First-principles data

With LDA, we obtain for Be2Hf (P6/mmm) (uniaxial strain ε = +2.25% along [11-20]) a V/N of 13 A^3/atom.

Calculations on Sr4AsBr5 (C2/m) with r²SCAN yield an incompressibility of 18 GPa.

Calculations on Ti5Al3 (Cmmm) with EAM (force field) yield a V/N of 18 A^3/atom.

Calculations on MoMn2Al5 (I4/mmm) with SevenNet-l3i5 (machine-learned potential) yield a V/N of 14 A^3/atom.

Calculations on Hf4ZrSnN8 (Amm2) (uniaxial strain ε = -1.2% along [010]) with r²SCAN yield a largest Sn–ligand distance in the first coordination shell of 2.352 Å and an average lateral strain of 0.197 %.

With PBEsol, we obtain for In2Ga2SeTe3 (R3m) (biaxial ε∥ = -3.6%, (0001) plane) (remark: doubtful) a near-Fermi-level density of states (DOS, window half-width ≈ 0.2 eV) of 0.370 states/eV per atom and a strain energy of 15.73 meV atom⁻¹.

Calculations on NbWPtCu (Pmm2) (at 4 GPa) with r2SCAN+D3(BJ)-ATM yield a V/N of 15 A^3/atom.

With PBEsol, we obtain for PbSnSeTe (P4mm) (uniaxial strain ε = -3% along [001]) a theoretical electronic band gap of 0.0 eV.

Measurements on URh2Si2 (I4/mmm) find an ordered moment of 2 μB (ThCr2Si2 type, for U). Calculations on URh2Si2 (I4/mmm) with OFR2 yield a near-Fermi-level density of states (DOS, window half-width ≈ 0.4 eV) of 0.775 states/eV per atom and a largest on-site spin moment of 2.021 μB.

Calculations on Fe6InSb (P4/mmm) with LDA yield a net magnetic moment μ of 1.6 Bohr magnetons per atom.

Calculations on Cd2Hg3Se2TeS2 (Pm) (P = 4.5 GPa) with SOGGA yield a V/N of 25 A^3/atom.

With mBEEF, we obtain for Ba4RhAg3 (R-3m) a near-Fermi-level density of states (DOS, window half-width ≈ 0.2 eV) of 0.587 states/eV per atom.

Calculations on Mg2HfAu2Ga2 (R-3m) with LDA yield a near-Fermi-level density of states (DOS, window half-width ≈ 0.2 eV) of 0.388 states/eV per atom.

With r²SCAN, we obtain for SnPb3Se2Te2 (Cmmm) a formation energy per atom of -0.5 eV/atom.

Calculations on AgFeSnSe4 (Imma) with PBEsol (remark: without LO-TO splitting) yield a highest optical phonon frequency at Γ of 256 cm⁻¹.

With LDA, we obtain for CuAl2PSe2 (I-4m2) a reciprocal of the direction-averaged inverse hole effective mass of 0.397 m_e.

Calculations on Mg2Zr2NiPdIn2 (P-4m2) with LDA yield a near-Fermi-level density of states (DOS, window half-width ≈ 0.2 eV) of 0.430 states/eV per atom.

Calculations on C2H6Mg (P21/c) (lattice fixed to that of C2H6Zn) with LDA yield an average electron effective mass of 0.59 m_e.

Measurements on ZnO (P63mc) find a volume of 11.90 Å³/atom (293 K, diffraction). With BEEF-vdW, we obtain for ZnO (I4/m) a V/N of 15 A^3/atom.

With HSE06, we obtain for Hf3ZrS5Te3 (P3m1) a theoretical electronic band gap of 0.0 eV.

With PBEsol, we obtain for ZrPd2Ge3 (I4/mmm) a V/N of 17 A^3/atom.

Calculations on ZnBi2Se4 (R3m) with r2SCAN+rVV10 (remark: doubtful: it includes the strain energy of another functional's geometry) yield a formation energy per atom of -0.4 eV/atom.

With LDA, we obtain for B2 AlY a near-Fermi-level density of states (DOS, window half-width ≈ 0.2 eV) of 0.362 states/eV per atom and an average electron speed at the Fermi level of 5.337 10⁵ m/s.

Calculations on HgPtF6 (R-3) with r²SCAN yield an average electron effective mass of 1.90 m_e.

Calculations on Ni3Ag2Cu2 (C2/m) (lattice fixed to that of Pd3Ag2Cu2) with PBEsol yield an avg. NN distance rNN of 2.561 Å and an average distance from the Ni site to its 12 nearest neighbors of 2.722 Å.

Calculations on HfNi4Zn2Ge (P4/mmm) with r²SCAN yield a formation energy per atom of -0.3 eV/atom.

With MS-B86bl, we obtain for CrMn2Cu (Fm-3m) (remark: doubtful) a formation energy per atom of 0.0 eV/atom.

With r2SCAN+SOC, we obtain for Lu4ZrAg5 (P4/mmm) a near-Fermi-level density of states (DOS, window half-width ≈ 0.2 eV) of 0.756 states/eV per atom.

Calculations on Ti4WC2N3 (R3m) with r²SCAN (remark: doubtful: it includes the strain energy of another functional's geometry) yield a formation energy per atom of -1.2 eV/atom.

Calculations on HfZr2S3Se3 (R3) with vdW-DF-cx yield a V/N of 23 A^3/atom.

With r2SCAN+rVV10, we obtain for Ge3Cl4Br2 (P-3m1) a V/N of 26 A^3/atom.

With rev-vdW-DF2, we obtain for O2IF (Cc) (remark: doubtful: two programs disagree under rev-vdW-DF2) a theoretical min. direct gap of 2.763 eV.